| formula | space group | system | expt. | method | remark | result |
|---|---|---|---|---|---|---|
| C₇H₇BrO₄ | P-1, no. 2 | - | - | r²SCAN+D4 | doubtful | hole eff. mass (directional harmonic avg.) 4.470 m0 |
| A15 Ta | - | - | Ta (P-421m): volume = 18.41 Å³/atom (diffraction) | GGA-PBEsol | - | average volume per atom 18.1 Å³/atom |
| Ti₃AsO₂ | P-3m1, no. 164 | - | - | r²SCAN+rVV10 | - | formation energy -1.92 eV per atom |
| L12-ordered PtFe₃ | - | - | saturation moment per atom = 2.15 μB | LDA | - | magnetic moment 2.01 μ_B/atom |
| C₁₀H₃Br₂Cl₂IN₂ | P1, no. 1 | at a pressure of 2 GPa | - | HISS | doubtful | me* 2.59 m0 |
| HfSi₃O₈ | C2/m, no. 12 | - | - | GGA-PBEsol | - | average volume per atom 8.9 Å³/atom |
| NiCoMn₅ | R3m, no. 160 | under biaxial strain of +2% in the (0001) plane, other dimensions fixed | - | LDA | - | DOS within ~0.2 eV of EF 1.514 states/eV per atom |
| MnGe₄S₅ | I4, no. 79 | - | - | GGA-PBEsol | not the ground state | formation energy -0.31 eV per atom |
| C16H12Se2 | P21 | - | - | r²SCAN+D3(BJ) | doubtful | hole eff. mass (directional harmonic avg.) 3.684 m0 |
| MgNb2Pt9 | P4/mmm | - | - | HISS | - | average volume per atom 15.3 Å³/atom |
| ZnAuRhTa | I-4m2, no. 119 | - | - | GGA-PBEsol | - | formation energy -0.23 eV per atom |
| NiAs-type MgTe | - | (0001) in-plane biaxial strain of +1.5% | - | LDA | - | hole eff. mass (directional harmonic avg.) 0.257 m0; energy difference ΔE with respect to the unstrained lattice 3.783 meV per atom; average in-plane stress (σxx + σyy)/2 (tensile > 0) 1.548 GPa |